DFT results

crystal; symmetry; case; method; computed energy gap [eV]; experimental value
TlAuI2; C2/m; -; mBJ; 2.46; -
YCuIn3; Fmm2, #42; -; HSE06; 0.00; -
CaY2SnO6; R3; +4.5% biaxial strain in the (10-10) plane, other dimensions held; HSE06; 4.77; -
alpha-silver gallium oxide; -; -; M06-HF; 10.02; band gap 2.5 eV (3-layer polytype, powder, diffuse reflectance)
Ba2MgS2BrCl; I4mm, #107; -; r²SCAN0; 4.49; -
PbSn2ZnS4; Cm, #8; biaxial ε_∥ = +1.5%, (100) plane; r²SCAN; 1.42; -
Hf4AgCu; P4/mmm, #123; -; HSE06; 0.00; -
CoSnF6; R-3, #148; -; HSE06; 3.82; -
As3BN4; P-43m, #215; -; SOGGA; 0.00; -
CsRbOsO2F4; Cm, #8; biaxial ε_∥ = +1.5%, (001) plane; B1WC; 2.94; -
AlBN2; P-4m2, #115; -; PBEsol; 2.46; -
Ta2HfC2Si; I4mm, #107; in the Ta2NbC2Si lattice; HISS; 0.00; -